Simulation summary

RbGeSbI$_{6}$ (space group P312, no. 149) by SevenNet-0 (machine-learned potential) (remark: without LO-TO splitting) -> highest optical phonon frequency at Γ 136 cm^-1
CrPt$_{3}$ (space group Pm-3m, no. 221), lattice fixed to that of CrAu$_{3}$ by SevenNet-l3i5 (machine-learned potential) (remark: without LO-TO splitting) -> highest optical phonon frequency at Γ 127 cm^-1
HfTi4S4Se6 (space group P3m1), -1.2% uniaxial strain along [1-100] by r2SCAN+D3(BJ) (remark: without LO-TO splitting) -> highest optical phonon frequency at Γ 370 cm^-1
NiSiO$_{3}$ (space group R-3, no. 148) by HSE (remark: without LO-TO splitting) -> highest optical phonon frequency at Γ 802 cm^-1
Nb$_{8}$Ag (space group I4/mmm, no. 139) by PET-OMat-S (machine-learned potential) (remark: without LO-TO splitting) -> highest optical phonon frequency at Γ 210 cm^-1
BN (space group F-43m), +0.75% shear strain between [110] and [001] by r²SCAN (remark: without LO-TO splitting) -> highest optical phonon frequency at Γ 1052 cm^-1 [expt.: unstrained BN (zinc blende (cubic), F-43m): highest zone-centre phonon = 1056 cm⁻¹ (Raman scattering)]
CsRbTeF$_{6}$ (space group P3, no. 143), (0001)-plane biaxial strain: -0.5% by r²SCAN (remark: without LO-TO splitting) -> highest optical phonon frequency at Γ 524 cm^-1
SrAuSb (space group P-6m2), +1.6% uniaxial strain along [11-20] by MACE-MPA-0 (machine-learned potential) (remark: without LO-TO splitting) -> highest optical phonon frequency at Γ 140 cm^-1
CdO (space group R3m, no. 160) by GGA-PBEsol (remark: without LO-TO splitting) -> highest optical phonon frequency at Γ 448 cm^-1 [expt.: CdO (rocksalt, Fm-3m): highest zone-centre phonon = 262 cm⁻¹ (infrared measurements)]
NiAs-type SnCu (space group P6$_{3}$/mmc, no. 194), (10-10)-plane biaxial strain: +1.2% by PET-OMAD-S (machine-learned potential) (remark: without LO-TO splitting) -> highest optical phonon frequency at Γ 219 cm^-1
MoPt (space group Amm2) by HSE (remark: without LO-TO splitting) -> highest optical phonon frequency at Γ 235 cm^-1
Pt3Al (space group Pm-3m), -3.6% biaxial strain in the (001) plane, other dimensions held by GGA-PBEsol (remark: without LO-TO splitting) -> highest optical phonon frequency at Γ 277 cm^-1
pyrophyllite dehydroxylate (Al$_{2}$Si$_{4}$O$_{11}$), +0.75% strain applied along the [010] axis by r2SCAN+D3(BJ) (remark: without LO-TO splitting) -> highest optical phonon frequency at Γ 1136 cm^-1
TiAg (space group Pmma) by EAM (force field) (remark: without LO-TO splitting) -> highest optical phonon frequency at Γ 244 cm^-1
BaHfAs$_{2}$O$_{8}$ (space group C2/m, no. 12), at p = 16 GPa by r²SCAN (remark: without LO-TO splitting) -> highest optical phonon frequency at Γ 969 cm^-1
ordered In$_{0.25}$Ga$_{0.5}$Al$_{0.25}$Sb (space group P-42m, no. 111), (001) biaxial strain, ε$_{∥}$ = +2%, ε$_{⊥}$ = 0 by optB88-vdW (remark: without LO-TO splitting) -> highest optical phonon frequency at Γ 273 cm^-1
Be$_{3}$SnS$_{2}$Te$_{2}$ (space group P3m1, no. 156), at p = 6 GPa by r²SCAN (remark: without LO-TO splitting) -> highest optical phonon frequency at Γ 684 cm^-1
Ag$_{3}$In$_{2}$GaTe$_{6}$ (space group C2, no. 5) by GGA-PBEsol (remark: without LO-TO splitting) -> highest optical phonon frequency at Γ 200 cm^-1
La$_{2}$AuAg$_{3}$ (space group Pmm2, no. 25) by GGA-PBEsol (remark: without LO-TO splitting) -> highest optical phonon frequency at Γ 163 cm^-1
LiBa$_{4}$CuC$_{2}$O$_{10}$ (space group I-42m, no. 121), -0.75% strain applied along the [100] axis by r²SCAN (remark: without LO-TO splitting) -> highest optical phonon frequency at Γ 1461 cm^-1
Hg5SSe3Te (space group Imm2) by GGA-PBEsol (remark: without LO-TO splitting) -> highest optical phonon frequency at Γ 225 cm^-1
Fe2Si (space group P-3m1) by r²SCAN (remark: doubtful; without LO-TO splitting) -> highest optical phonon frequency at Γ 375 cm^-1
ordered HgSe$_{0.75}$Te$_{0.25}$ (space group Cm, no. 8), lattice fixed to that of Cd$_{4}$Se$_{3}$Te by GGA-PBEsol (remark: without LO-TO splitting) -> highest optical phonon frequency at Γ 175 cm^-1
KRhSe$_{2}$ (space group R3m, no. 160), (0001)-plane biaxial strain: -1.5% by PET-OMAD-S (machine-learned potential) (remark: without LO-TO splitting) -> highest optical phonon frequency at Γ 242 cm^-1